{"formula": "Zr2VSe3Te3", "sg": "P3m1", "xc": "HSE", "magnetic moment [μB/atom]": 0.18}
{"formula": "LaNiBi", "sg": "P6_3/mmc", "xc": "r²SCAN", "volume [Å³/atom]": 25.0}
{"formula": "Na2LiAgAu2C6", "sg": "C2", "xc": "GGA-PBEsol", "formation energy from the elements [eV/atom]": 0.39}
{"formula": "YGaCO", "sg": "R-3m", "xc": "SevenNet-l3i5+D3(BJ) (machine-learned potential)", "volume [Å³/atom]": 13.6}
{"formula": "BaCaPd2O6", "sg": "Amm2", "xc": "HSE", "volume [Å³/atom]": 12.3}
{"formula": "ScNbCr4", "sg": "F-43m", "xc": "MACE-MPA-0 (machine-learned potential)", "formation energy from the elements [eV/atom]": 0.01}
{"formula": "Ga2AsSb", "sg": "I-42d", "xc": "SCAN+rVV10", "volume [Å³/atom]": 25.3}
{"formula": "Sr6ZrO8", "sg": "Fm-3m", "case": "at 2 GPa", "xc": "r²SCAN+rVV10", "calculated direct gap E_g,dir [eV]": 4.318}
{"formula": "Cs3RbPd2H8", "sg": "P-4", "xc": "GGA-PBEsol", "volume [Å³/atom]": 22.7}
{"formula": "CoB (cobalt monoboride)", "sg": "I4_1/amd", "xc": "LDA (VWN)", "average DOS within approximately ±0.2 eV of the Fermi level [states/eV per atom]": 0.721}
{"formula": "ordered Ge0.375Si0.625C", "sg": "P3m1", "xc": "GGA-PBEsol", "Δn (n_e − n_o)": 0.051}
{"formula": "LaMn2Ge2N", "sg": "Cmmm", "case": "-2% biaxial strain in the (001) plane", "xc": "GGA-PBEsol", "volume [Å³/atom]": 14.3}
{"formula": "CaZnC2N4", "sg": "R-3m", "case": "1 + 1 superlattice", "xc": "DFT-LDA", "harmonic average of the effective mass of holes over crystal directions [m₀]": 0.960}
{"formula": "Cu2Bi2O2SSe", "sg": "P4mm", "case": "-1.2% uniaxial strain along [001]", "xc": "HSE06+D3(BJ)", "calculated direct gap E_g,dir [eV]": 1.640, "ΔE vs. the undeformed cell [meV/atom]": 0.602, "uniaxial normal stress (compression negative) [GPa]": -1.011, "expt.": "unstrained BiCuOS0.5Se0.5 (alloy, P4/nmm): band gap 0.89 eV (infrared diffuse reflectance)"}
{"formula": "Lu2ScBiO6", "sg": "R3", "xc": "GGA-PBEsol", "static k value": 25.9}
{"formula": "CsErTe2", "sg": "R-3m", "xc": "GGA-PBEsol", "remark": "not the ground state; doubtful", "average DOS within approximately ±0.2 eV of the Fermi level [states/eV per atom]": 1.683}
{"formula": "MnP-type tungsten phosphide", "case": "+1% uniaxial strain along [100]", "xc": "HSE", "average DOS within approximately ±0.2 eV of the Fermi level [states/eV per atom]": 0.285}
{"formula": "AgTaCl6", "sg": "R-3", "xc": "HISS", "calculated energy gap [eV]": 3.91}
{"formula": "CsKRb2Mg4P4", "sg": "I4mm", "case": "+1% biaxial strain in the (100) plane", "xc": "GGA-PBEsol", "lowest Γ-point phonon frequency excluding acoustic modes (imaginary reported as negative) [cm^-1]": 61.21, "average high-frequency dielectric constant": 6.387, "zero-frequency electronic refractive index (directional average)": 2.527}
{"formula": "Zr3NbN4", "sg": "I4/mmm", "xc": "r²SCAN", "average DOS within approximately ±0.2 eV of the Fermi level [states/eV per atom]": 0.381}
{"formula": "Li2Mg2InGaO6", "sg": "C2", "xc": "r²SCAN", "electron effective mass [m₀]": 0.34}
{"formula": "Li3BiS4", "sg": "I-42m", "xc": "HSE", "calculated direct gap E_g,dir [eV]": 2.188, "harmonic average of the effective mass of holes over crystal directions [m₀]": 0.669}
{"formula": "chalcopyrite magnesium silicon arsenide", "case": "-3% biaxial strain in the (110) plane", "xc": "sX-LDA", "calculated direct gap E_g,dir [eV]": 1.259, "expt.": "unstrained MgSiAs2 (I-42d): optical gap 1.83 eV (at an unstated temperature)"}
{"formula": "TiAlC2", "sg": "P-6m2", "xc": "GGA-PBEsol", "volume [Å³/atom]": 11.6}
{"formula": "Zn4TaPN6", "sg": "Cm", "xc": "TASK", "harmonic average of the effective mass of holes over crystal directions [m₀]": 1.132}
{"formula": "Ca3Fe2PbO9", "sg": "P-3m1", "xc": "r²SCAN+rVV10", "volume [Å³/atom]": 12.4}
{"formula": "SrYNO", "sg": "P4/mmm", "xc": "SCAN", "remark": "doubtful", "electron effective mass [m₀]": 0.28}
{"formula": "Rh5Ru", "sg": "P4/mmm", "xc": "MS-PBEl", "volume [Å³/atom]": 13.6}
{"formula": "Hf2InC", "sg": "R3m", "xc": "r²SCAN", "remark": "without LO-TO splitting", "highest optical phonon frequency at Γ [cm^-1]": 600}
{"formula": "W5Cu", "sg": "Cmmm", "xc": "HSE", "remark": "doubtful: it includes the strain energy of another functional's geometry", "formation energy from the elements [eV/atom]": 0.36}
{"formula": "ordered Mg0.5Cd0.5Ge2", "sg": "P2/m", "xc": "GGA-PBEsol", "average DOS within approximately ±0.4 eV of the Fermi level [states/eV per atom]": 0.283, "highest Gamma-point phonon wavenumber of the calculated cell [cm^-1]": 264.9, "enthalpy of mixing ΔH_mix from the R-3m end members MgGe2 and CdGe2 [meV/atom]": 7.661}
{"formula": "K2AuCl4", "sg": "P4/mmm", "xc": "MS-PBEl", "formation energy from the elements [eV/atom]": -1.23}